Simulation summary

B27 TiSi, (1 0 0) face, film 9.7 angstroms in thickness by PBEsol → work function Φ 3.02 eV
B2NAs [C2/m], (0 1 0) face, film 4.0 angstroms in thickness by r2SCAN → work function Φ 4.79 eV
Ca2NH [P-3m1], point defect Si(N), substituted fraction x = 1/9 by RPBE+D3 → calculated maximum gap around the Fermi energy 0.729 eV, calculated E_LUMO − E_HOMO 0.000 eV
SnGeSi6 [P-42m], point defect Sb(Ge), substituted fraction x = 1/4 by PBE → substitution energy 0.86 eV
bct Sn [I4/mmm], (1 1 0) face, film 15.1 angstroms in thickness by LDA → calculated VBM–CBM gap 0.00 eV [measured: bulk Sn (α): band gap = 0.0 eV (0 K, direct)]
PbSiGe10 [P1] by SCAN → V/N 21.7 Å³ per atom
In3AlN4 [R3m], O substituting for N (site 1 of 4), 1 in 16 by PBEsol → unit cell dimension a 3.414 angstrom, lattice parameter c 33.83 angstrom, mean dopant–neighbour distance over the 4 closest atoms 2.185 angstrom, relative change in volume per atom 0.647 %
CsCl-type CoAl, (1 1 0) face, film 12.0 angstroms in thickness by r2SCAN (remark: doubtful: it includes the strain energy of another functional's geometry) → surface energy 2.44 J/m^2
2H-TaS2, nanosheet, 2-layer by r2SCAN → density of electronic states g(E) within roughly 0.2 eV on either side of the Fermi level 0.722 states/eV per atom
ScBi2FeO6 [R3], neutral Bi vacancy (site 2 of 2), 30-atom cell by PBEsol (remark: not the ground state; doubtful: the cell may not be fully relaxed) → total magnetization of the cell 6 μB, largest on-site spin moment 1.730 μB
MoSTe, nanosheet by LDA → hole effective mass (harmonic mean over directions) 4.039 m_0
TaIrSi [Pnma], point defect Pd(Ir), substituted fraction x = 1/8 by PBEsol → density of electronic states g(E) within roughly 0.4 eV on either side of the Fermi level 0.336 states/eV per atom
NaMnF4 [P21/c], (001) surface, 11.2 Å film by MACE-MPA-0 (machine-learned potential) → surface energy 0.41 J/m^2
baddeleyite (ZrO2), (1 0 0) face, film 10.1 angstroms in thickness by PBEsol → avg. NN distance rNN 2.038 angstrom, slab thickness between the outermost nuclei 9.287 angstrom, separation of the closest pair of atoms 1.951 angstrom
InGa2Al2Sb5 [R3m], (11-20) face, film 4.4 angstroms in thickness by r2SCAN → ionization potential 5.17 eV
CrB-type NiB by LDA → density of electronic states g(E) within roughly 0.4 eV on either side of the Fermi level 0.337 states/eV per atom
RuCo2NiSi8 [P4/mmm], Cu substituting for Co, 1 in 4 by PET-OMat-S (machine-learned potential) → substitution energy 1.31 eV
CaMg2Bi2 [P-3m1], neutral H interstitial, 30-atom cell, from the pure elements by PBEsol → defect formation energy 1.07 eV
GaAlN2, film with its surfaces parallel to the (11-20) planes, roughly 8 Å in thickness, outermost Ga sites occupied by In by PBEsol → calculated minimum direct energy gap 1.352 eV
SnMgO2 [P21/m] by PBEsol → unit cell dimension a 4.991 angstrom, b 3.518 angstrom, lattice parameter c 7.473 angstrom
lacunar spinel V4GaS8 [F-43m] by r2SCAN → density of electronic states g(E) within roughly 0.4 eV on either side of the Fermi level 0.205 states/eV per atom, spin polarization near the Fermi level -64.99 %, largest on-site spin moment 1.289 μB [measured: V4GaS8 (rhombohedral lacunar spinel, R3m): ordered moment = 0.22 μB (for V, 1.5 K, powder neutron diffraction)]
CsCl-type RuSi, neutral point defect C(i), 32-atom supercell, Si-rich conditions by PET-MAD-S 1.6 (machine-learned potential) → defect formation energy 3.18 eV
In2Te5, nanosheet by r2SCAN+D3(BJ) → ionization potential 5.18 eV
Ba3P4 [Cc], neutral point defect Vac(Ba) (site 2 of 2), 28-atom simulation cell by PBE (remark: doubtful: the moment doesn't fit the electron count, so bands are partly filled on this k-mesh) → calculated maximum gap around the Fermi energy 0.481 eV, calculated E_LUMO − E_HOMO 0.000 eV